Band gap, by material and method

Ag5PS4Cl2 (Amm2)
- calculated, PBE: 1.33 eV
- calculated, LDA: 1.24 eV
- calculated, PBE+D3(BJ): 1.42 eV
- experiment: 2.71 eV (optical gap, at room temperature, by diffuse reflectance)

MnCN2 (R-3m)
- calculated, PBEsol: 0.65 eV
- calculated, r2SCAN: 1.92 eV
- calculated, HSE06: 3.33 eV
- experiment: 3.4 eV (powder, 295 K, N K-edge X-ray emission and absorption)

Cs2HgSn3S8 (P212121)
- calculated, PBE0: 3.62 eV
- calculated, PBE: 1.79 eV
- calculated, r2SCAN: 2.15 eV
- experiment: 2.72 eV (orthorhombic)

Lu2CdS4 (Fd-3m)
- calculated, LAK: 2.02 eV
- calculated, PBE+D3(BJ): 1.12 eV
- calculated, r²SCAN+rVV10: 1.52 eV
- experiment: 2.5 eV (powder, 300 K, optical)

full-Heusler ScPd2Sn
- calculated, HSE06: 0.00 eV
- calculated, r2SCAN: 0.00 eV
- calculated, PBEsol: 0.00 eV
- experiment: 0 eV (a metal, no gap)

tetragonal In2S3
- calculated, PBEsol: 1.04 eV
- calculated, HSE06: 1.90 eV
- calculated, LDA: 0.95 eV
- experiment: 2.0 eV (β, direct)
- experiment: 2.1 eV (β, indirect)

cerussite (PbCO3)
- calculated, PBE0: 5.62 eV
- calculated, PBE: 3.36 eV
- calculated, HSE06: 4.63 eV
- experiment: 4.4 eV

Nb3B4 (Immm)
- calculated, r2SCAN: 0.00 eV
- calculated, LDA: 0.00 eV
- calculated, HSE06: 0.00 eV
- experiment: 0 eV (metallic, no gap)